cuprite (Cu2O) by PBEsol => Poisson's ratio (Voigt–Reuss–Hill average) 0.491, longitudinal wave velocity of the polycrystalline aggregate 4.714 km s⁻¹, polycrystalline shear wave velocity 0.633 km s⁻¹, ΘD (elastic) 92.57 K [lab value: Poisson's ratio 0.454 (single crystal, ultrasonic), longitudinal speed of sound 4.5 km/s (single crystal), Debye temperature 188 K (cuprite, 298 K)]
sphalerite-type CdSe by PBE+D3(BJ) => Poisson's ratio (Voigt–Reuss–Hill average) 0.376, longitudinal wave velocity of the polycrystalline aggregate 3.515 km s⁻¹, polycrystalline shear wave velocity 1.568 km s⁻¹, ΘD (elastic) 172.2 K [lab value: CdSe (P63mc): Poisson's ratio 0.37, longitudinal speed of sound 3.68 km/s (polycrystal, 295 K, ultrasonic pulse-echo), transverse speed of sound 1.622 km/s (polycrystal, 295 K, ultrasonic pulse-echo), Debye temperature 181 K]
α-Sn (Fd-3m) by LDA => Poisson's ratio (Voigt–Reuss–Hill average) 0.278, HV (empirical estimate) 3.614 GPa, longitudinal wave velocity of the polycrystalline aggregate 3.642 km s⁻¹, polycrystalline shear wave velocity 2.020 km s⁻¹, ΘD (elastic) 207.6 K [lab value: Debye temperature 210 K (gray, calorimetric, low-temperature limit); Sn (I41/amd): longitudinal speed of sound 3.43 km/s; Sn (beta (white tin), I41/amd): Poisson's ratio 0.33; Sn (phase not stated): microindentation hardness 7.1 kgf/mm² (projected-area hardness from both Knoop diagonals, 0.98 N load, high-purity metal, Knoop indenter); Sn (β-Sn (white), I41/amd): transverse speed of sound 1650 m/s, or 1.65 km/s (293 K)]
rock-salt BaO (Fm-3m) by PBE => Poisson's ratio (Voigt–Reuss–Hill average) 0.282, longitudinal wave velocity of the polycrystalline aggregate 4.453 km s⁻¹, polycrystalline shear wave velocity 2.452 km s⁻¹, ΘD (elastic) 292.0 K [lab value: Poisson's ratio 0.256 (rock salt, single crystal, 298 K, Hill average from single-crystal constants, ultrasonic pulse), longitudinal speed of sound 4.528 km/s (rock salt, 296 K, adiabatic, Hill average of single-crystal constants, ultrasonic pulse), transverse speed of sound 2.43 km/s (rock salt, 298 K, adiabatic, Hill average of single-crystal constants, ultrasonic pulse), Debye temperature 296.4 K (rock salt, 280 K, from elastic constants, Hill average of single-crystal constants)]
RbF (Fm-3m) by PBE+D4 => Poisson's ratio (Voigt–Reuss–Hill average) 0.279, longitudinal wave velocity of the polycrystalline aggregate 3.459 km s⁻¹, polycrystalline shear wave velocity 1.916 km s⁻¹, ΘD (elastic) 222.7 K [lab value: Poisson's ratio 0.299 (NaCl structure, polycrystal, 298 K, Voigt-Reuss-Hill average of single-crystal constants, from single-crystal elastic constants), longitudinal speed of sound 3.42 km/s (rock salt, polycrystal), transverse speed of sound 1.82 km/s (rock salt, polycrystal), Debye temperature 224 K (from elastic constants)]
PbTiO3 (Pm-3m), at 20 gigapascals by r2SCAN => Poisson's ratio (Voigt–Reuss–Hill average) 0.294, longitudinal wave velocity of the polycrystalline aggregate 7.094 km s⁻¹, polycrystalline shear wave velocity 3.830 km s⁻¹, ΘD (elastic) 569.1 K [lab value: PbTiO3 (tetragonal perovskite, P4mm) at ambient pressure: Poisson's ratio 0.2; PbTiO3 (P4mm) at ambient pressure: Debye temperature 337 K (polycrystal, calorimetric, specific heat)]
YGa3 (Pm-3m), keeping the YAl3 lattice by r2SCAN => Poisson's ratio (Voigt–Reuss–Hill average) 0.259, longitudinal wave velocity of the polycrystalline aggregate 4.490 km s⁻¹, polycrystalline shear wave velocity 2.562 km s⁻¹, ΘD (elastic) 317.2 K
gamma-CuBr (F-43m) by r2SCAN => Poisson's ratio (Voigt–Reuss–Hill average) 0.402, longitudinal wave velocity of the polycrystalline aggregate 3.518 km s⁻¹, polycrystalline shear wave velocity 1.425 km s⁻¹, ΘD (elastic) 169.5 K [lab value: longitudinal speed of sound 3.33 km/s (single crystal, low temperature, resonant Brillouin scattering), Debye temperature 207 K (300 K)]
cubic ZrO2 by r2SCAN => Poisson's ratio (Voigt–Reuss–Hill average) 0.307, longitudinal wave velocity of the polycrystalline aggregate 8.123 km s⁻¹, polycrystalline shear wave velocity 4.287 km s⁻¹, ΘD (elastic) 641.6 K [lab value: Poisson's ratio 0.31 (cubic, 298 K); ZrO2 (phase not stated): longitudinal speed of sound 7020 m/s, or 7.02 km/s (ceramic, sample density 5.70 g/cm3), transverse speed of sound 3660 m/s (ceramic, sample density 5.70 g/cm3)]
ZnZrF6 (Fm-3m) by r2SCAN+rVV10 => Poisson's ratio (Voigt–Reuss–Hill average) 0.337, longitudinal wave velocity of the polycrystalline aggregate 6.303 km s⁻¹, polycrystalline shear wave velocity 3.123 km s⁻¹, ΘD (elastic) 412.4 K
pyrite-type RuSe2 by LDA => Poisson's ratio (Voigt–Reuss–Hill average) 0.243, longitudinal wave velocity of the polycrystalline aggregate 6.110 km s⁻¹, polycrystalline shear wave velocity 3.561 km s⁻¹, ΘD (elastic) 453.6 K
TiSiO4 (F-43m) by PBEsol => Poisson's ratio (Voigt–Reuss–Hill average) 0.397, longitudinal wave velocity of the polycrystalline aggregate 8.970 km s⁻¹, polycrystalline shear wave velocity 3.706 km s⁻¹, ΘD (elastic) 455.6 K
Cs4SnS4 (P-43m) by LDA => Poisson's ratio (Voigt–Reuss–Hill average) 0.325, longitudinal wave velocity of the polycrystalline aggregate 3.028 km s⁻¹, polycrystalline shear wave velocity 1.541 km s⁻¹, ΘD (elastic) 158.3 K
zinc-blende BeS by PBE => Poisson's ratio (Voigt–Reuss–Hill average) 0.212, longitudinal wave velocity of the polycrystalline aggregate 8.783 km s⁻¹, polycrystalline shear wave velocity 5.310 km s⁻¹, ΘD (elastic) 716.6 K
YP (Fm-3m) by PBE => Poisson's ratio (Voigt–Reuss–Hill average) 0.213, longitudinal wave velocity of the polycrystalline aggregate 6.215 km s⁻¹, polycrystalline shear wave velocity 3.751 km s⁻¹, ΘD (elastic) 434.9 K
spinel MgIn2O4 by PBE => Poisson's ratio (Voigt–Reuss–Hill average) 0.305, longitudinal wave velocity of the polycrystalline aggregate 6.054 km s⁻¹, polycrystalline shear wave velocity 3.204 km s⁻¹, ΘD (elastic) 450.7 K
AlN (Fm-3m) by PBE+rVV10L => Poisson's ratio (Voigt–Reuss–Hill average) 0.166, longitudinal wave velocity of the polycrystalline aggregate 11.61 km s⁻¹, polycrystalline shear wave velocity 7.351 km s⁻¹, ΘD (elastic) 1185 K [lab value: AlN (P63mc): Poisson's ratio 0.24 (ceramic), transverse speed of sound 6.27 km/s (typical polycrystalline ceramic, density 3.23 g/cm3); AlN (wurtzite, P63mc): longitudinal speed of sound 10127 m/s, Debye temperature 680 °C]
Cs2CdPbF6 (Fm-3m) by LDA => Poisson's ratio (Voigt–Reuss–Hill average) 0.348, longitudinal wave velocity of the polycrystalline aggregate 3.992 km s⁻¹, polycrystalline shear wave velocity 1.927 km s⁻¹, ΘD (elastic) 242.2 K
ZnTe by PBEsol => Poisson's ratio (Voigt–Reuss–Hill average) 0.294, longitudinal wave velocity of the polycrystalline aggregate 3.802 km s⁻¹, polycrystalline shear wave velocity 2.053 km s⁻¹, ΘD (elastic) 224.8 K [lab value: Poisson's ratio 0.3 (isotropic average of measured elastic constants), longitudinal speed of sound 3.8 km/s (298 K), Debye temperature 226 K (sphalerite, 0 K)]
WS2 (Fd-3m) by PBE => Poisson's ratio (Voigt–Reuss–Hill average) 0.235, longitudinal wave velocity of the polycrystalline aggregate 4.332 km s⁻¹, polycrystalline shear wave velocity 2.550 km s⁻¹, ΘD (elastic) 322.5 K [lab value: WS2 (2M (monoclinic, 1T' layers), C2/m): Debye temperature 213.4 K (powder, calorimetric, heat capacity)]
NiH (Fm-3m) by r2SCAN => Poisson's ratio (Voigt–Reuss–Hill average) 0.350, longitudinal wave velocity of the polycrystalline aggregate 6.334 km s⁻¹, polycrystalline shear wave velocity 3.046 km s⁻¹, ΘD (elastic) 553.3 K [lab value: Debye temperature 366 K]
galena (PbS) (Fm-3m) by PBEsol => Poisson's ratio (Voigt–Reuss–Hill average) 0.267, longitudinal wave velocity of the polycrystalline aggregate 3.671 km s⁻¹, polycrystalline shear wave velocity 2.070 km s⁻¹, ΘD (elastic) 232.5 K [lab value: Poisson's ratio 0.27 (polycrystal), longitudinal speed of sound 3450 m/s, or 3.45 km/s (300 K, ultrasonic pulse-echo), transverse speed of sound 1900 m/s (300 K, ultrasonic pulse-echo), Debye temperature 227 K (200 K, calorimetric)]
Li3NbS4 (P-43m) by PBEsol => Poisson's ratio (Voigt–Reuss–Hill average) 0.260, longitudinal wave velocity of the polycrystalline aggregate 3.303 km s⁻¹, polycrystalline shear wave velocity 1.882 km s⁻¹, ΘD (elastic) 207.1 K
Rb2WCl6 (Fm-3m), keeping the Rb2WBr6 lattice by PBE => Poisson's ratio (Voigt–Reuss–Hill average) 0.246, longitudinal wave velocity of the polycrystalline aggregate 1.444 km s⁻¹, polycrystalline shear wave velocity 0.838 km s⁻¹, ΘD (elastic) 85.19 K